First-principles data

| Compound | Symmetry | Case | Theory | Mean atomic volume [A^3/atom] | experimental value |
|---|---|---|---|---|---|
| C1 Ge5 Si6 | P31m | - | HSE06 hybrid DFT | 19.0 | - |
| Al1 Cu6 Zr1 | P4/mmm | - | rMS-RPBEl | 13.4 | - |
| Ag2HgSnSTe3 | Cm | - | HSE06 hybrid DFT | 31.5 | - |
| ordered AgIn₀.₅Ga₀.₅Te₀.₅Se₁.₅ | P1 | - | HISS | 27.7 | - |
| Cu1 La2 Ni2 | Immm | - | vdW-DF3-opt1 | 19.1 | - |
| Nb2 Re1 S8 Zr1 | P3m1 | -0.8% biaxial strain parallel to (0001) | rVV10 | 20.1 | - |
| delafossite CuScO₂ | R3̄m | - | PET-MAD-S 1.6 (machine-learned potential) | 12.7 | volume = 12.75 Å³/atom (diffraction) |
| chalcopyrite AgGaS₂ | I4̄2d | - | MACE-MPA-0 (machine-learned potential) | 22.2 | volume = 21.15 Å³/atom (diffraction) |
| Pd3TeS3Se2 | Cm | - | r2SCAN meta-GGA | 19.7 | - |
| NbNi5 | P-62m | - | DFT (PBEsol) | 11.4 | - |
| Cs2 Se3 Ti1 | Cmcm | - | r2SCAN meta-GGA | 35.4 | - |
| Li5 O1 P1 | P4/mmm | - | r2SCAN meta-GGA | 11.1 | - |